crystal, symmetry, case, measured, theory, remark, result
tetragonal YbNi2Ge2 (ytterbium nickel germanide), "I4/mmm, tetragonal", -, -, SevenNet-0 (machine-learned potential), -, volume 16.2 Å³/atom
orthorhombic Al2Te5 (aluminum telluride), "Cmc21, orthorhombic", using the In2Te5 cell parameters, -, r2SCAN+rVV10, -, mean distance to the nearest neighbour 2.675 Å; mean distance from the Al site to its 4 nearest neighbours 2.676 Å
tetragonal La2Pd4Ga3Si (lanthanum palladium gallium silicide), "P-4m2, tetragonal", -, -, PBEsol, -, theoretical band gap 0.00 eV
orthorhombic ordered In0.5Al0.5N, "Pca21, orthorhombic", using the GaAlN2 cell parameters, "In0.5Al0.5N (alloy, wurtzite, P63mc): optical gap = 2.56 eV (film, sputtered on sapphire, degenerate n-type 10^20-10^21 cm-3, Burstein-Moss shifted)", GLLB-SC, -, theoretical smallest direct gap 3.648 eV
monoclinic Al-W compound AlW5, "C2/m, monoclinic", -, -, PET-OMAD-S (machine-learned potential), -, bulk modulus 254 GPa
cubic potassium hexachlorotantalate(IV), "Fm-3m, cubic", -0.5% (110) biaxial strain, "unstrained K2TaCl6 (Fm-3m): volume = 27.72 Å³/atom (293 K, diffraction)", PBEsol, -, volume 25.5 Å³/atom
monoclinic SnMo2S4Te2, "Cm, monoclinic", -, -, r2SCAN, doubtful: it includes the strain energy of another functional's geometry, formation energy -0.52 eV/atom
tetragonal carbon bisulfide, "P42/mnm, tetragonal", pressure: 2 GPa, -, mBJ, -, electron effective mass 1.17 m_e